| crystal | symmetry | experiment | method | superconducting critical temperature T$_{c}$ from the isotropic Eliashberg equations [K] |
|---|---|---|---|---|
| ScZrPS | P4/mmm | - | isotropic Eliashberg theory in PBEsol | 4.3 |
| AlB$_{3}$ | R$\bar{3}$m | - | isotropic Eliashberg theory in PBEsol | 13.2 |
| Ac$_{2}$AgGa$_{7}$ | P$\bar{4}$m2 | - | isotropic Eliashberg theory in PBEsol | 0.0 |
| Hf$_{3}$Nb$_{4}$Ag | P4/mmm | - | isotropic Eliashberg theory in PBEsol | 6.6 |
| Mo$_{3}$B$_{2}$ | P4/mbm | - | isotropic Eliashberg theory in PBEsol | 5.0 |
| hexagonal WC | P-6m2 | WC (fcc, Fm-3m): superconducting temperature 10 K | isotropic Eliashberg theory in PBEsol | 0.0 |
| LaTh$_{2}$BiSb$_{2}$ | P$\bar{3}$m1 | - | isotropic Eliashberg theory in PBEsol | 0.0 |
| Zr$_{2}$AsP | R$\bar{3}$m | - | isotropic Eliashberg theory in PBEsol | 0.8 |
| ThIrSi | P6$_{3}$/mmc | ThIrSi (tetragonal, I41md): superconducting temperature 6.5 K | isotropic Eliashberg theory in PBEsol | 9.7 |
| CaAu$_{2}$ | Imma | - | isotropic Eliashberg theory in PBEsol | 0.0 |
| Rb4RaSrAg2 | R3m | - | isotropic Eliashberg theory in PBEsol | 0.0 |
| Na$_{2}$PdSb | F$\bar{4}$3m | - | isotropic Eliashberg theory in PBEsol | 1.8 |
| LaY | I4$_{1}$/amd | LaY (phase not stated): superconducting temperature 1.7 K | isotropic Eliashberg theory in PBEsol | 9.7 |
| PbThSe | P4/nmm | - | isotropic Eliashberg theory in PBEsol | 0.0 |
| monoclinic tungsten diphosphide | - | - | isotropic Eliashberg theory in PBEsol | 0.0 |
| PdSe$_{2}$ (palladium diselenide) | Pnnm | - | isotropic Eliashberg theory in PBEsol | 5.0 |
| CaSb$_{2}$ (calcium diantimonide) | P2$_{1}$/m | superconducting temperature 1.52 K (by heat capacity, on a single crystal) | isotropic Eliashberg theory in PBEsol | 0.7 |
| CaBiTe2 | P4/mmm | - | isotropic Eliashberg theory in PBEsol | 2.5 |
| YMgIr4 | F-43m | - | isotropic Eliashberg theory in PBEsol | 10.5 |
| Zr2MoPd | P4/mmm | - | isotropic Eliashberg theory in PBEsol | 0.4 |
| PdGaSb | F$\bar{4}$3m | - | isotropic Eliashberg theory in PBEsol | 1.0 |
| ZrNb$_{2}$MoN$_{4}$ | P$\bar{6}$m2 | - | isotropic Eliashberg theory in PBEsol | 0.2 |
| Y$_{2}$NbRu$_{3}$ | P6$_{3}$/mmc | - | isotropic Eliashberg theory in PBEsol | 8.5 |
| Zr$_{3}$Ru$_{3}$As$_{2}$P | P$\bar{6}$2m | - | isotropic Eliashberg theory in PBEsol | 9.8 |